DFT results

Calculations on triclinic Hf2 Ni7 V1 [P-1, triclinic] with PBE yield a unit-cell edge length a of 6.410 Å, a unit cell dimension b of 6.502 Å and a c-axis lattice parameter of 7.423 Å.
Calculations on tetragonal O6 Ru1 Sr2 Ti1 [P4/mmm, tetragonal] (at 6 GPa) with PBE yield a DOS within ~0.2 eV of E_F of 0.334 states/eV per atom.
Calculations on cubic perovskite KNbO3 (+3% biaxial strain in the (001) plane) with PBE yield an average volume per atom of 13.7 Å^3/atom. As measured, unstrained KNbO3 (P4mm) has a volume of 12.98 Å³/atom (diffraction).
With PBEsol, we obtain for monoclinic Ag3 F6 Li2 [C2/m, monoclinic] a theoretical E_g of 0.00 eV.
Calculations on hexagonal GeSb4Te7 [P-3m1] with optB88-vdW yield an enthalpy of formation of -0.14 eV per atom. Measurements on it find a formation enthalpy of -135.32 kJ/mol (layered tetradymite-like, 298 K, silver-saturated, extrapolated from 455-505 K, EMF of galvanic cells).
With PBEsol, we obtain for a nanosheet of Cd1 S1 a vertical height h between the lowest and highest atoms of 3.006 Å, a unit-cell edge length a of 3.726 Å and a ⟨d⟩ from the Cd site to its 5 NNs of 2.657 Å.
With HSEsol, we obtain for a nanosheet of F8 Sn1 Ti1 (-2% biaxial strain in its plane) an electron affinity (EA) of 6.43 eV.
Calculations on trigonal ordered Na0.5Li2.5As [P3m1, trigonal] with PET-OMat-S+D3(BJ) (machine-learned potential) (remark: without LO-TO splitting) yield a top zone-centre optical mode of 448 cm-1.
Calculations on Li4TiCO6 [C2] (-3% biaxial strain in the (001) plane) with PBEsol (remark: doubtful) yield a m_h* (harmonic average over directions) of 2.317 m₀.
With MACE-MPA-0+D3(BJ) (machine-learned potential), we obtain for rhombohedral Li1 Nb2 O6 Rb1 [R3, rhombohedral] a modulus of rigidity (Hill average) of 20.86 GPa, a Young's modulus (Voigt–Reuss–Hill average) of 52.79 GPa, a C11 of 149.6 GPa, a C12 of 66.84 GPa, a C13 of 16.31 GPa and a C33 of 17.75 GPa.
Calculations on TiTaAl4 [Imma] with PBE yield a unit-cell edge length a of 3.961 Å, a unit cell dimension b of 3.962 Å, a c-axis lattice parameter of 24.55 Å, a density of 5.804 g cm⁻³ and a ⟨d_NN⟩ of 2.727 Å.
With LDA, we obtain for cubic Na1 S1 [F-43m, cubic] a density of states at the Fermi level of 3.553 states/eV per atom and a ⟨v_F⟩ of 1.246 10⁵ m/s.
With LDA, we obtain for CaSrHf2O6 [P4/mmm] (at 3 GPa) a theoretical direct band gap of 3.792 eV.
With PBE+D3, we obtain for orthorhombic Ga2 In1 Sb3 [Imm2, orthorhombic] (remark: doubtful: it includes the strain energy of another functional's geometry) an enthalpy of formation of -0.14 eV per atom.
With PBE+D3(BJ), we obtain for beta-GaS [P63/mmc] a theoretical direct band gap of 1.648 eV. Experiment gives it a smallest direct gap of 3.05 eV (hexagonal).
With GLLB-SC, we obtain for monoclinic Hf2 O8 Ti1 Zr1 [Pm, monoclinic] (-1.6% biaxial strain in the (001) plane) a theoretical E_g of 5.13 eV.